DFT results

rock salt TiC (space group Fm-3m, No. 225), pressurized to 4 GPa by AM05 → density of electronic states g(E) within roughly 0.2 eV on either side of the Fermi level 0.149 states/eV per atom
GaAlNSb (space group Pmm2, No. 25) by MACE-MPA-0 (machine-learned potential) (remark: doubtful: it relaxed to a cell whose proportions differ from the given one's by over 8%) → average volume per atom 18.5 Å³ per atom
antifluorite Mg2Sn (space group Fm-3m, No. 225), pressurized to 2 GPa by DFT (r2SCAN) → a 6.662 Å, density 3.759 g/cc, nearest-neighbor distance averaged over all atoms 2.885 Å, shortest Sn–neighbor distance in the first coordination shell 2.885 Å, longest Sn–X distance (X = first-shell neighbor) 2.885 Å, (V − V_0)/V_0 -3.857 %; vs observed: Mg2Sn (Fm-3m) at ambient pressure: a = 6.765 Å (300 K); Mg2Sn (antifluorite, Fm-3m) at ambient pressure: density 3.53 g/cm³
ordered MoS1.5Te0.5 (space group P3m1, No. 156), -1.5% axial strain in the [0001] direction by PBE+D3(BJ) → lowest optical-branch frequency at the BZ center (negative for an imaginary mode) 38.31 1/cm
ScLuTa2O8 (space group P2, No. 3), +1.5% axial strain in the [001] direction by DFT-PBE → hole effective mass (harmonic mean over directions) 2.422 mₑ, energy difference ΔE with respect to the unstrained lattice 1.626 meV atom⁻¹, uniaxial tensile stress (negative in compression) 3.011 GPa
Tl2NiPbTe4 (space group I-42m, No. 121) by PET-OMat-S (machine-learned potential) → formation energy from the elements -0.13 eV per atom
Ti2NbCo9 (space group Cmmm, No. 65), +3.6% uniaxial deformation along [100], cell otherwise fixed by DFT-PBEsol → calculated band-gap energy 0.00 eV
ordered HfSi0.75Ge0.25 (space group P2/m, No. 10) by DFT-PBEsol → density of electronic states g(E) within roughly 0.2 eV on either side of the Fermi level 0.451 states/eV per atom
Ga5BN4Sb2 (space group P3m1, No. 156) by optB88-vdW → density of electronic states g(E) within roughly 0.4 eV on either side of the Fermi level 0.134 states/eV per atom
KAu3S2 (space group C2/m, No. 12), +0.75% axial strain in the [001] direction by PET-MAD-S 1.6 (machine-learned potential) → average volume per atom 26.5 Å³ per atom
Pt2NCl (space group P-4m2, No. 115) by optB88-vdW → formation energy from the elements 0.22 eV per atom
PbSe (space group Cmcm, No. 63) by GW (G0W0@PBE) → calculated band-gap energy 1.08 eV; vs observed: PbSe (cubic, Fm-3m): band gap 0.27 eV (300 K)
TaCuBr2F (space group Pmmm, No. 47) by DFT (r2SCAN) → average volume per atom 22.5 Å³ per atom
Li2PtC2 (space group P-3m1, No. 164) by DFT (r2SCAN) → average volume per atom 13.3 Å³ per atom
SrPbTi2O6 (space group P4/mmm, No. 123), (001) biaxial strain, ε = -3% by vdW-DF-cx (remark: doubtful) → hole effective mass (harmonic mean over directions) 0.715 mₑ
Ag3Sb (space group Pmmn, No. 59) by DFT-PBEsol → density of electronic states g(E) within roughly 0.2 eV on either side of the Fermi level 0.230 states/eV per atom
GeSi7C8 (space group P3m1) by GFN1-xTB (tight binding) → electron band mass 0.60 mₑ
α-cristobalite SiO2 (space group P41212, No. 92) by rigid-ion Morse (force field) → energy per atom referenced to the P63/mmc structure -14.67 meV atom⁻¹
NbSnS2 (space group P63/mmc, No. 194), pressurized to 3 GPa by DFT (r2SCAN) → density of electronic states g(E) within roughly 0.2 eV on either side of the Fermi level 0.312 states/eV per atom
Pt by DFT (LDA) → average volume per atom 14.7 Å³ per atom; vs observed: volume 15.09 Å³/atom (diffraction)
Sc2GaAlO6 (space group P-6m2, No. 187), (10-10) biaxial strain, ε = -0.75% by DFT-PBEsol → energy difference ΔE with respect to the unstrained lattice 1.308 meV atom⁻¹, mean in-plane normal stress in the tension-positive convention -2.380 GPa
InGaSeTe (space group Ima2), -3.6% biaxial strain in the (001) plane by DFT (r2SCAN) → a 6.695 Å, b-axis length 7.704 Å, lattice parameter c 8.802 Å, density 5.722 g/cc, nearest-neighbor distance averaged over all atoms 2.786 Å, shortest Te–neighbor distance in the first coordination shell 2.812 Å
YAlO3 (space group Cm, No. 8) by DFT-PBE → electron band mass 0.41 mₑ
Al2B2N3As (space group Pmm2, No. 25) by rev-vdW-DF2 (remark: doubtful) → b-axis length 6.057 Å